Benchmark for C12H14Cl2N2Pd (P-1)

### Volume
| source | value | notes |
|---|---|---|
| r2SCAN+rVV10 | 10.07 Å³/atom | calculated |
| lab | 10.49 Å³/atom | 100 K, diffraction |